Calculated properties

## L12 Pd3Au, -1% biaxial strain in the (110) plane
DFT-r2SCAN results
remark: without LO-TO splitting
top zone-centre optical mode: 204 1/cm

## TiO2-II (#60), -3% biaxial strain in the (010) plane
DFT-PBE results
remark: without LO-TO splitting
top zone-centre optical mode: 815 1/cm
experiment: unstrained TiO2 (rutile, P42/mnm): highest zone-centre phonon = 826 cm⁻¹ (Raman)

## rhombohedral Hf2CB (#166)
PET-OMAD-S (machine-learned potential) results
remark: without LO-TO splitting
top zone-centre optical mode: 647 1/cm

## Ca2OsH6 (Fm-3m)
MACE-MPA-0 (machine-learned potential) results
remark: without LO-TO splitting
top zone-centre optical mode: 1913 1/cm

## hexagonal CuAl (#187), -0.75% uniaxial strain along [0001]
DFT (LDA) results
remark: without LO-TO splitting
top zone-centre optical mode: 327 1/cm

## tetragonal HfCrFe2 (#123), -1.2% uniaxial strain along [001]
DFT-PBEsol results
remark: without LO-TO splitting
top zone-centre optical mode: 282 1/cm

## 3R-GaSe, -1.2% biaxial strain in the (0001) plane
DFT (LDA) results
remark: without LO-TO splitting
top zone-centre optical mode: 321 1/cm
experiment: unstrained GaSe (γ, R3m): highest zone-centre phonon = 307.4 cm⁻¹ (single crystal, 298 K, A1 mode, Raman scattering)

## orthorhombic InGaPSb (#25)
DFT-PBEsol results
remark: without LO-TO splitting
top zone-centre optical mode: 305 1/cm

## rhombohedral V4MoN5 (#166)
MACE-MPA-0 (machine-learned potential) results
remark: without LO-TO splitting
top zone-centre optical mode: 421 1/cm

## tetragonal Li2PbGa (#123)
PET-OMAD-S (machine-learned potential) results
remark: without LO-TO splitting
top zone-centre optical mode: 346 1/cm

## antiferrodistortive SrTiO3, -2% biaxial strain in the (001) plane
MACE-MPA-0+D3(BJ) (machine-learned potential) results
remark: without LO-TO splitting
top zone-centre optical mode: 851 1/cm
experiment: unstrained SrTiO3 (cubic perovskite, Pm-3m): highest zone-centre phonon = 546 cm⁻¹ (earlier experimental reports)

## tetragonal In2Ga5N7 (#119)
SevenNet-0+D3(BJ) (machine-learned potential) results
remark: without LO-TO splitting
top zone-centre optical mode: 634 1/cm

## orthorhombic InAl2N3 (#71)
DFT-PBEsol results
remark: without LO-TO splitting
top zone-centre optical mode: 666 1/cm

## orthorhombic AgCuHgI4 (#16)
SevenNet-l3i5 (machine-learned potential) results
remark: without LO-TO splitting
top zone-centre optical mode: 134 1/cm

## hexagonal In2GaAlO6 (#187), -1.6% uniaxial strain along [0001]
DFT-PBE results
remark: without LO-TO splitting
top zone-centre optical mode: 722 1/cm

## In2GaAlN4 (P-4m2)
DFT-PBEsol results
remark: without LO-TO splitting
top zone-centre optical mode: 679 1/cm

## orthorhombic TiW (#65), -1% biaxial strain in the (001) plane
PET-OMat-S (machine-learned potential) results
remark: without LO-TO splitting
top zone-centre optical mode: 215 1/cm

## Mg2ZnO3 (Immm)
DFT-PBEsol results
remark: without LO-TO splitting
top zone-centre optical mode: 488 1/cm

## CoGe (Pm-3m)
DFT-PBEsol results
remark: without LO-TO splitting
top zone-centre optical mode: 180 1/cm

## hexagonal Ir2GaSn (#187)
PET-OMAD-S (machine-learned potential) results
remark: without LO-TO splitting
top zone-centre optical mode: 193 1/cm

## Pb4GeSe3Te2 (Cm), on the lattice of Pb4SnSe3Te2
DFT-PBE results
remark: without LO-TO splitting
top zone-centre optical mode: 171 1/cm

## tetragonal CrNi4 (#87)
DFT-PBEsol results
remark: without LO-TO splitting
top zone-centre optical mode: 290 1/cm

## TaNbN2 (P-6)
MACE-MPA-0 (machine-learned potential) results
remark: without LO-TO splitting
top zone-centre optical mode: 550 1/cm

## trigonal ZrTaAlC (#164)
PET-OMat-S (machine-learned potential) results
remark: without LO-TO splitting
top zone-centre optical mode: 636 1/cm

## cubic Ta3Ag (#221)
EAM (force field) results
remark: without LO-TO splitting
top zone-centre optical mode: 169 1/cm

## hexagonal CoAg (#187)
DFT-PBEsol results
remark: without LO-TO splitting
top zone-centre optical mode: 230 1/cm

## WMoSe4, free-standing 2D crystal
MACE-MPA-0 (machine-learned potential) results
remark: without LO-TO splitting
top zone-centre optical mode: 316 1/cm

## tetragonal Ba2ZrSnO6 (#123)
rigid-ion Morse (force field) results
remark: without LO-TO splitting
top zone-centre optical mode: 839 1/cm

## TaSe2, sheet, +2% biaxial strain in its plane
DFT-PBE results
remark: without LO-TO splitting
top zone-centre optical mode: 241 1/cm

## cubic TaNb3 (#223)
MACE-MPA-0 (machine-learned potential) results
remark: without LO-TO splitting
top zone-centre optical mode: 252 1/cm

## EuSn3 (Pm-3m)
DFT-r2SCAN results
remark: not the ground state; without LO-TO splitting
top zone-centre optical mode: 129 1/cm

## tetragonal Hf2WCrN2 (#99)
PET-OMat-S (machine-learned potential) results
remark: without LO-TO splitting
top zone-centre optical mode: 528 1/cm